DFT results

Crystal, Symmetry, System, experimental value, Functional, Remark, Mean atomic volume [Å³ per atom]
monoclinic Al2 F5 H1, #5, -, -, PBEsol, -, 10.7
orthorhombic Mg3 N3 Nb1, #63, -, -, PBEsol, -, 13.0
tetragonal Al1 K1 S2, #122, -, -, r2SCAN, -, 25.0
orthorhombic Ga1 S1, #58, -, Ga1 S1 (P63/mmc): volume = 21.57 Å³/atom (diffraction), SevenNet-l3i5 (machine-learned potential), -, 23.7
alpha-Zr, P63/mmc, -, volume = 23.28 Å³/atom (diffraction), SCAN+rVV10, -, 23.2
NaMoTl2F6, Fm-3m, -, volume = 16.17 Å³/atom (diffraction), HISS, -, 16.3
orthorhombic Ga1 O1, #44, -, -, r²SCAN+D3(BJ)-ATM, -, 15.1
triclinic Br2 Ga1 I1, #2, pressurized to 2 GPa, -, BEEF-vdW, -, 34.0
monoclinic Pb3 S4 Sn1, #12, ε_biax = +1.5% in the (001) plane, -, SevenNet-l3i5 (machine-learned potential), -, 27.0
BaPdGe3, I4mm, at 1 GPa, -, SCAN, -, 21.2
tetragonal ordered CdSn0.5Ge0.5P2, #82, -, -, SCAN0, -, 23.5
tetragonal Cu2 Mg1 S4 Si1, #121, -, "Cu2 Mg1 S4 Si1 (Pmn21): volume = 18.83 Å³/atom (293 K, diffraction)", PET-OMAD-S (machine-learned potential), -, 18.2
monoclinic Cr3 Fe1 V4, #5, -, -, r2SCAN, -, 12.0
Ta3AgAu, I4mm, -, -, SOGGA, -, 17.0
monoclinic Ba1 Cd2 Cs2 Se4, #12, uniaxial strain ∥ [100]: +2.4%, -, PET-OMAD-S (machine-learned potential), -, 34.7
rhombohedral Cl1 F6 Na1, #148, -, -, LDA, doubtful: it relaxed to a cell whose proportions differ from the given one's by over 8%, 11.2
orthorhombic Co6 Sc3 Ti1 Zr2, #65, ε_biax = +2.4% in the (001) plane, -, r2SCAN, doubtful, 16.1
A15 Mo3Sn, -, -, -, r²SCAN-L, -, 16.7
cubic Co1 Mn1, #221, -, -, PBEsol, -, 11.1
O1 Zn1, -, ε_biax = -0.75% in the (10-10) plane, "unstrained O1 Zn1 (P63mc): volume = 11.90 Å³/atom (293 K, diffraction)", r²SCAN+D4, -, 11.6
trigonal Cd4 Se1 Te5 Zn2, #156, -, -, PBEsol, -, 31.0
hexagonal Ti1 Zn1, #187, -, -, PBEsol, -, 15.5
tetragonal Au1 Ga1 Mg2 Se4, #121, -, -, r²SCAN+D3(BJ), -, 24.9
ZnMg3S3Se, R3m, +1% biaxial strain in the (11-20) plane, -, PBEsol, -, 22.8
hexagonal H1 La1 S1, #187, -, -, PBEsol, -, 17.6
AgMg2AlS4, I-42m, -, -, PET-MAD-S 1.6 (machine-learned potential), -, 22.0
tetragonal Hf1 Ru6 Ta1, #123, -, -, BEEF-vdW, -, 15.2
monoclinic Nb6 V1, #12, -, -, PBEsol, -, 16.9
Zr2VN3, Amm2, -, -, r2SCAN, -, 11.1
rhombohedral As1 B7 N2 P4, #160, -, -, r2SCAN, -, 10.4
hexagonal ordered Si0.5Sn0.5, #187, ε_biax = -0.8% in the (0001) plane, -, B3PW91, -, 26.8
tetragonal La1 Sc4, #139, uniaxial strain ∥ [001]: -1.2%, -, SevenNet-l3i5 (machine-learned potential), -, 26.5